| Crystal | Symmetry | Case | Method | Result | lab value |
|---|---|---|---|---|---|
| TiCaGeO5 | Cc, no. 9 | - | DFT-r2SCAN | density 4.12 g/cm^3; cohesive energy of the solid 5.97 eV atom⁻¹ | - |
| IrHfSi | I4_1md, no. 109 | - | DFT-PBE | cell volume per atom 17.5 Å^3/atom | - |
| GaAlN2 | Pna21 | - | DFT-r2SCAN | cell volume per atom 10.9 Å^3/atom | - |
| Mg2PCl | R-3m, no. 166 | - | DFT-r2SCAN | cell volume per atom 20.3 Å^3/atom | - |
| Ta2BiSe4 | R-3m, no. 166 | - | r²SCAN+D4 | density 9.10 g/cm^3; energy relative to competing phases 16 meV/atom; electronic density of states at the Fermi level N(EF) 0.45 per eV per atom | - |
| NaAu | R-3m | - | linear response in PBEsol | electron-phonon coupling strength 0.28 | - |
| kesterite copper magnesium tin sulfide | - | - | DFT-r2SCAN | calculated band gap Eg 0.67 eV | Cu2MgSnS4 (I-4): band gap = 1.55 eV (film, optical absorption) |
| ZnNaP | P4/nmm, no. 129 | - | r²SCAN+rVV10 with independent particles and HSE06's gap, where absorption reaches 1 per μm | photon energy at α = 1 × 10⁴ cm⁻¹ 2.33 eV | - |
| NaTa(BO3)2 | R-3 | - | DFT-HSE06 | static relative permittivity 11.3 | - |
| BaCsAs | P4/nmm, no. 129 | - | DFT-HSE06 | calculated smallest direct gap 1.52 eV | - |
| InBaGeH | P3m1, no. 156 | - | r²SCAN with independent particles and r²SCAN's gap, where absorption reaches 1 per μm | photon energy at α = 1 × 10⁴ cm⁻¹ 0.62 eV | - |
| C49 hafnium disilicide | - | - | r²SCAN+rVV10 | cell volume per atom 16.1 Å^3/atom | volume = 16.23 Å³/atom (diffraction) |
| wurtzite lithium fluoride | - | - | DFT-PBEsol | cell volume per atom 10.0 Å^3/atom | LiF (Fm-3m): volume = 8.17 Å³/atom (diffraction) |
| zavaritskite (bismuth oxyfluoride) | - | - | r²SCAN+rVV10 | cell volume per atom 14.3 Å^3/atom | volume = 14.66 Å³/atom (diffraction) |
| SnGaSbO6 | P312, no. 149 | - | a calculation of effective masses (r²SCAN on HSE06's structure, without spin-orbit coupling) | lowest hole effective mass in any crystal direction 1.07 m_0; maximum eigenvalue of the hole effective-mass tensor 12.18 m_0; splitting between the top two valence bands at the VBM 0.74 eV; smallest r2SCAN-calculated vertical energy difference between the electron band and the next band near the CB edge 4.93 eV; minimum VB1–VB2 splitting over states near the VBM 0.00 eV | - |
| MgTeCl6 | R3, no. 146 | - | r²SCAN+rVV10 | net magnetic moment μ 0.00 μB per atom | - |
| Al2GaNa3F12 | P1, no. 1 | - | DFT-r2SCAN | cell volume per atom 13.6 Å^3/atom | - |
| YP2O6F | I2_12_12_1, no. 24 | - | DFT (LDA) | density 3.36 g/cm^3 | - |
| Sm2O2Te | I4/mmm, no. 139 | - | DFT-r2SCAN | cell volume per atom 20.5 Å^3/atom | volume = 20.23 Å³/atom (diffraction) |
| CsSb4O6Cl | P6/mmm | - | the Bethe-Salpeter equation (on r²SCAN's bands) | Eb^BSE (lowest singlet exciton) 0.779 eV; energy of the first bright exciton relative to the lowest singlet exciton 173 meV; total oscillator strength density of the lowest-lying bright exciton 4.66 per nm³; first bright exciton's oscillator strength in its most strongly absorbed polarisation 7.0 per nm³; energy of the lowest singlet exciton relative to the lowest triplet 614.3 meV | - |
| beta-stannous fluoride | P2_12_12_1, no. 19 | - | optB86b-vdW | calculated band gap Eg 3.44 eV | - |
| Nb2B | Cmcm | - | B3LYP | formation energy from the elements -0.51 eV atom⁻¹ | - |
| HfTl4Se4 | C2/m, no. 12 | temperature: 300 | Boltzmann equation in PET-MAD, on a structure that the potential relaxed and DFT didn't | coherence (tunnelling) conductivity normalised to total κL at room temperature (BTE, MLIP force constants) 13 %; 4ph share of the total scattering rate of heat-carrying phonons at room temperature (phonon BTE with an ML potential) 18 %; thermal-conductivity-weighted median phonon mean free path at room temperature from the BTE with a machine-learning interatomic potential 10.1 nm | - |
| potassium tetrachloropalladate | P4/mmm, no. 123 | - | r²SCAN+rVV10 with independent particles and HSE06's gap | independent-particle electronic dielectric constant 3.00; Vd 25.6; difference in optical absorption threshold between polarizations 1.64 eV; maximum theoretical power conversion efficiency (PCE) of a solar absorber layer 500 nm thick 0.2 %; optical absorption coefficient α at 589 nm 0.00 per μm | - |